First-principles data

Task: estimate the r2SCAN+rVV10 result for ZrMo2O8 in C2/c (-0.75% uniaxial strain along [001]).
Answer: volume 12.8 Å³/atom
Experiment gives unstrained ZrMo2O8 (C2/c) a volume of 13.00 Å³/atom (diffraction).

Task: estimate the r²SCAN result for PdNi$_5$ in P$\bar{6}$m2.
Answer: volume 11.5 Å³/atom

Task: estimate the PBEsol+U result for LaLuCu$_2$O$_2$S$_2$ in P4mm.
Answer: volume 15.5 Å³/atom

Q: What does PET-MAD-S 1.6 (machine-learned potential) give for ScInGaN$_3$ in P3m1?
A: The volume is 11.0 Å³/atom.

Q: What does GGA-PBEsol give for K$_2$EuCdBiSb in I2$_1$2$_1$2$_1$?
A: The volume is 35.5 Å³/atom.

Task: estimate the r²SCAN result for MgPb$_3$S$_4$ in C2/m.
Answer: volume 24.5 Å³/atom

Q: What does r²SCAN give for TlIn$_4$Br$_5$ in Immm?
A: The volume is 36.6 Å³/atom.

Task: estimate the BEEF-vdW result for ordered PtS$_{0.25}$Se$_{1.75}$ in P3m1 (remark: doubtful: it relaxed to a cell whose proportions differ from the given one's by over 8%).
Answer: volume 24.2 Å³/atom